Calculated properties

compound, symmetry, system, theory, remark, result, observed
monoclinic In₃Mg₃Si₂, Pm, biaxially strained by -2.4% in the (001) plane, PET-MAD-S 1.6 (machine-learned potential), -, elastic strain energy 7.352 meV/atom; average of the two in-plane principal stresses (tension taken as positive) -2.296 GPa, -
Si-III, -, -, WC, -, volume per atom 18 Å³ per atom, volume = 18.26 Å³/atom (diffraction)
orthorhombic Zn₄HgSe₄Te, Imm2, biaxially strained by -1.2% in the (001) plane, r2SCAN meta-GGA, -, me* 0.09 m_0, -
monoclinic NbTaLi₂O₆, C2, -, DFT (PBE), -, calculated minimum direct energy gap 3.913 eV, -
bcc Co, -, -, DFT-LDA, -, magnetization M 1.7 μ_B/atom, saturation moment per atom = 1.41 μB (bcc)
orthorhombic Al₃NiPtMo, Amm2, -, DFT-LDA, -, average DOS within approximately ±0.2 eV of the Fermi level 0.665 states/eV per atom, -
ZrSi3C2Ge2, P3m1, -, DFT (PBE), -, average DOS within approximately ±0.2 eV of the Fermi level 0.363 states/eV per atom, -
LaZrNO2, Pmma, at 5 GPa, r2SCAN meta-GGA, doubtful, harmonic mean of the directional hole effective masses 0.657 m_0, -
orthorhombic Si₂CN₄, Aea2, biaxially strained by -2% in the (001) plane, GFN1-xTB (tight binding), -, me* 1.91 m_0, -
monoclinic SnTi₂Pb₃O₉, Pm, -, r²SCAN0, -, calculated minimum direct energy gap 4.531 eV, -
tetragonal ordered Si₀.₅Ge₀.₅, I4̄m2, pressurized to 2 GPa, GFN1-xTB (tight binding), -, volume per atom 18 Å³ per atom, -
trigonal PbSi₅C₅Sn, P3m1, "(0001) biaxial strain, ε∥ = +1.6%, ε⊥ = 0", DFT-LDA, -, average DOS within approximately ±0.4 eV of the Fermi level 0.141 states/eV per atom, -
monoclinic PtCo₂Ir, C2/m, "(001) biaxial strain, ε∥ = +2%, ε⊥ = 0", PET-OMat-S (machine-learned potential), -, elastic strain energy 14.65 meV/atom; average of the two in-plane principal stresses (tension taken as positive) 8.538 GPa, -
tetragonal Pd₅CoFe₄, P4/mmm, -, DFT (PBEsol), -, magnetization M 1.5 μ_B/atom, -
CsCl-type CaTl, Pm-3m, +1.12% shear strain between [001] and [110], DFT (PBE), -, mean nearest-neighbour distance 3.363 Å; minimum first-shell distance around Ca 3.363 Å; maximum distance from Ca to its first-shell neighbors 3.399 Å, -
orthorhombic Ti₂HfGeO₈, Pmm2, -, DFT (PBE), doubtful: it includes the strain energy of another functional's geometry, formation energy from the elements -2.8 eV per atom, -
orthorhombic Si₃Ge₂Sn, Imm2, biaxially strained by -1.2% in the (001) plane, r2SCAN meta-GGA, -, elastic strain energy 3.206 meV/atom; average of the two in-plane principal stresses (tension taken as positive) -1.798 GPa, -
trigonal SnTiS₄, P3̄m1, biaxially strained by +2.4% in the (0001) plane, GW (G0W0@PBE), -, calculated band gap Eg 1.1 eV, -
hcp Cu, P6₃/mmc, biaxially strained by -2.4% in the (112̄0) plane, DFT (PBEsol), -, volume per atom 11 Å³ per atom, unstrained Cu (Fm-3m): volume = 11.60 Å³/atom (diffraction)
monoclinic GaAl₂InPAs₃, Pm, -, DFT (PBEsol), -, volume per atom 23 Å³ per atom, -
Li3Co2NiO6, C2/m, +0.8% biaxial strain in the (001) plane, DFT-LDA, -, magnetization M 0.1 μ_B/atom, -
orthorhombic ordered TiSi₀.₅Ge₀.₅, Pmmm, -3% [001] uniaxial strain, AM05, -, average DOS within approximately ±0.2 eV of the Fermi level 0.573 states/eV per atom, -
hexagonal ZnLiC₁₂, P6/mmm, -, r2SCAN meta-GGA, doubtful: it relaxed to a cell whose proportions differ from the given one's by over 8%, formation energy from the elements 0.0 eV per atom, -
wurtzite InAs, P63mc, -, DFT (PBE), -, C44 20.24 GPa, -
trigonal BeBaTe₂, P3m1, -, DFT-LDA, -, calculated minimum direct energy gap 1.018 eV, -
orthorhombic Al₃InPSbAs₂, Amm2, -, PET-OMat-S (machine-learned potential), -, volume per atom 26 Å³ per atom, -
InS, -, freestanding sheet, r²SCAN+D4, -, valence band maximum below the vacuum level 6.6 eV, -
tetragonal TaTiO₄, P4̄m2, -, MACE-MPA-0 (machine-learned potential), without LO-TO splitting, ω_max(Γ) 609 cm^-1, -
galena (PbS), -, "input structure: Pmmn, No. 59", DFT (PBEsol), -, bulk elastic modulus 60 GPa, "bulk modulus = 62 GPa (cubic, polycrystal, 293 K)"
IrCoAl2, Fm-3m, -, r2SCAN meta-GGA, -, average DOS within approximately ±0.2 eV of the Fermi level 0.409 states/eV per atom; average vF 3.357 10⁵ m/s, -
NaLiSc2Se4, P4/mmm, -, rev-vdW-DF2, -, formation energy from the elements -1.5 eV per atom, -
CsFe2SiAs, I4mm, "+1.5% biaxial strain in the (001) plane, other dimensions held", DFT (PBEsol), -, mean nearest-neighbour distance 2.552 Å; minimum first-shell distance around Cs 3.605 Å; maximum distance from Cs to its first-shell neighbors 3.723 Å, -